First-principles data

With PBE, we obtain for orthorhombic Hf2 O6 Ti1 (C222) a cell volume per atom of 22.9 A^3/atom.
With PBEsol, we obtain for hexagonal Ba1 S6 Sr1 Zr2 (P-6m2) a cell volume per atom of 24.0 A^3/atom.
With PBEsol, we obtain for monoclinic As4 Mn4 Na1 Sc1 (C2/m) (under biaxial strain of -1% in the (010) plane) a cell volume per atom of 15.4 A^3/atom.
With PBE, we obtain for Ag2CuSn (P3m1) (at 5 GPa) a cell volume per atom of 17.7 A^3/atom.
With PET-OMAD-S (machine-learned potential), we obtain for Ge4S2SeTe (Cm) (+1.5% uniaxial strain along [001]) a cell volume per atom of 22.2 A^3/atom.
Calculations on monoclinic Ga5 In1 Te6 (Cm) with PBE+D3(BJ) yield a cell volume per atom of 30.7 A^3/atom.
Calculations on monoclinic Ag3 Cu3 Sn2 (Pm) with PBEsol yield a cell volume per atom of 16.3 A^3/atom.
Calculations on tetragonal As1 Ca1 Fe2 P1 (I4mm) (uniaxial strain ∥ [100]: -1%) with LDA yield a cell volume per atom of 14.4 A^3/atom.
Calculations on orthorhombic ordered InTe0.5S0.5 (Fmmm) (under biaxial strain of +0.8% in the (001) plane) with PET-MAD-S 1.6 (machine-learned potential) yield a cell volume per atom of 30.2 A^3/atom.
With PBE+D3, we obtain for cubic Ag2 S1 (Pn-3m) (remark: doubtful) a cell volume per atom of 25.9 A^3/atom. When Ag2 S1 (P21/c) is measured, the volume is 17.97 Å³/atom (diffraction).
With PBE, we obtain for Sn2SSe (P4/mmm) (+1.6% uniaxial strain along [100]) a cell volume per atom of 26.5 A^3/atom.
Calculations on CuAu-ordered GaP0.5As0.5 (P-4m2) with PET-OMAD-S (machine-learned potential) yield a cell volume per atom of 21.4 A^3/atom.